DFT results

1. SrInRuO5 (space group Pbam): r²SCAN cell volume per atom 13.7 Å³/atom
2. TaPt2B (space group P-1): r²SCAN cell volume per atom 13.2 Å³/atom
3. TaNbSi2N6 (space group C2/c): r²SCAN cell volume per atom 11.6 Å³/atom
4. TiWN3 (space group Imm2): r²SCAN cell volume per atom 10.9 Å³/atom
5. CaCo2P2 (space group I4/mmm): r²SCAN cell volume per atom 14.1 Å³/atom
6. ReN (space group P-3m1): r²SCAN cell volume per atom 10.2 Å³/atom
7. Gd2IrO5 (space group P21/c): r²SCAN cell volume per atom 12.2 Å³/atom
8. FeRhAl2 (space group P4/mmm): revTPSS cell volume per atom 12.4 Å³/atom
9. In3Ge2 (space group R-3m): r²SCAN cell volume per atom 26.6 Å³/atom
10. V2(CN2)N2 (space group Cmc21): r²SCAN cell volume per atom 16.4 Å³/atom
11. InMoO3 (space group C2/m): r²SCAN cell volume per atom 16.0 Å³/atom
12. CsRb5Te3 (space group Pnma): HSEsol cell volume per atom 46.9 Å³/atom
13. CaAl2HfO6 (space group Pmc21): r²SCAN cell volume per atom 9.8 Å³/atom
14. Ti5Co2ZnC5 (space group P4/mmm): r²SCAN cell volume per atom 10.7 Å³/atom
15. Li2CaCrC2H2 (space group Cmcm): r²SCAN cell volume per atom 11.6 Å³/atom
16. PmScSiO5 (space group C2/c): r²SCAN+rVV10 cell volume per atom 12.8 Å³/atom
17. Al4TaNb3O16 (space group P2): r²SCAN cell volume per atom 10.0 Å³/atom
18. InRhTiO5 (space group P21/c): r²SCAN cell volume per atom 11.1 Å³/atom
19. BaGa4C5 (space group P21/m): r²SCAN+rVV10 cell volume per atom 15.9 Å³/atom
20. MoNiP (space group P-62m): r²SCAN cell volume per atom 12.1 Å³/atom; vs experiment: volume 12.24 Å³/atom (diffraction)
21. Zr2CrAg (space group P4/nmm): r²SCAN cell volume per atom 19.1 Å³/atom
22. Ag4NiTe4 (space group P-1): r²SCAN+rVV10 cell volume per atom 22.9 Å³/atom
23. MnPt2AsF3 (space group Imma): r²SCAN+rVV10 cell volume per atom 16.6 Å³/atom
24. Mn2O3 (space group Pa-3): r²SCAN+U cell volume per atom 10.6 Å³/atom; vs experiment: Mn2O3 (Ia-3): volume 10.45 Å³/atom (diffraction)